DFT results

- Mg₂P₂Sr in P3̄m1: HSE06@PBE calculated direct gap Eg,dir 2.970 eV
- cubic SrTiO3 in Pm-3m, on the lattice of BaTiO3: HSEsol calculated direct gap Eg,dir 3.451 eV [experiment: unstrained SrTiO3 (cubic perovskite, Pm-3m): smallest direct gap = 3.75 eV]
- AlBiO₆Sr₂ in P4/mmm, same cell size and shape as Sr₂AlTaO₆: r2SCAN (remark: doubtful: the gap is so narrow that the bands may be crossed or inverted) calculated direct gap Eg,dir 0.617 eV
- S₂Se₄Sn₃ in C2/m, biaxially strained by +0.5% in the (100) plane: PBE+D3(BJ) calculated direct gap Eg,dir 0.673 eV
- Na₂O₆TiW in R3, P = 6 GPa: MS2 calculated direct gap Eg,dir 3.975 eV
- HfO2 in P-3m1, +1.8% shear strain between [11-20] and [0001]: GW (G0W0 from PBE) calculated direct gap Eg,dir 6.774 eV [experiment: unstrained HfO2 (monoclinic, P21/c): smallest direct gap = 5.61 eV (powder, 300 K, diffuse reflectance)]
- Cu₂S₄ZnZr in I4̄2m, -2.25% uniaxial strain parallel to [001]: WC calculated direct gap Eg,dir 1.114 eV
- MoSe2, sheet, +2.4% uniaxial strain in its plane, at right angles to a shortest lattice vector, other dimensions held: HSE06@PBE calculated direct gap Eg,dir 1.771 eV
- ZrHfO4 in P-4m2, +3.6% uniaxial strain along [110]: LDA (VWN) calculated direct gap Eg,dir 3.896 eV
- MgSnO2 in P4mm: SCAN calculated direct gap Eg,dir 2.085 eV
- Mg₃O₈Zn₅ in Cm, biaxially strained by -2.25% in the (100) plane: LDA calculated direct gap Eg,dir 1.377 eV
- O₈Sn₇Zn in Pmm2, biaxially strained by -1% in the (001) plane: r2SCAN calculated direct gap Eg,dir 1.515 eV
- O₈Si₃Zr in P2/m: HSE03 calculated direct gap Eg,dir 2.641 eV
- InN₂Sc in R3̄m, P = 6 GPa: HSEsol calculated direct gap Eg,dir 3.722 eV
- Cd6TeS3Se2 in Cm, +1% biaxial strain in the (001) plane: r2SCAN+D4 calculated direct gap Eg,dir 0.975 eV
- CO₄Sn in Cc: HSE06@PBE calculated direct gap Eg,dir 4.278 eV